Computed values

Formula & Space group & Case & lab value & Functional & Remark & Calculated band gap [eV] \\
\hline
NaPSeTe & P3m1, No. 156 & at a pressure of 1.5 GPa & - & HSE06@PBE & - & 0.3 \\
BiIn2SbTe6 & - & sheet, uniaxially strained by -1% along a shortest lattice vector & - & SCAN & - & 0.2 \\
LiBSeTe & Pmm2, No. 25 & - & - & PBE+D4 & - & 0.0 \\
LuTaO4 & P-4m2, No. 115 & - & - & GW (G₀W₀@PBE) & doubtful & 2.8 \\
InGaAl2N4 & P3m1, No. 156 & -1% biaxial strain parallel to (11-20) & - & GLLB-SC & - & 1.9 \\
NiCrO4 & Cmcm, No. 63 & +0.5% strain applied along the [100] axis & - & DFT-PBEsol & - & 0.0 \\
Ba2ZrTiO6 & P4/mmm, No. 123 & +2% strain applied along the [001] axis & unstrained Ba2ZrTiO6 (alloy, Pm-3m): band gap = 3.3 eV (diffuse reflectance) & DFT-HSE06 & - & 3.7 \\
InAl5N6 & Cm & -1.5% uniaxial strain along [100], other dimensions held & - & PBEsol+D3(BJ) & - & 2.7 \\
SnGeO2 & P4mm, No. 99 & - & - & DFT-HSE06 & - & 1.0 \\
HfSiO4 & F-43m & -2.25% biaxial strain in the (001) plane & unstrained HfSiO4 (amorphous): band gap = 6.0 eV & HSE06@PBE & - & 6.3 \\
GaAl5As6 & Pmm2 & - & - & PBE+D4 & - & 1.4 \\
GaAlN2 & P3m1, No. 156 & - & - & PBEsol+D3(BJ) & - & 2.4 \\